Nd3ReO7 (Cmcm): theory against experiment

Volume. Calculations give 14.04 Å³/atom with r2SCAN. In the lab it is 13.95 Å³/atom (diffraction).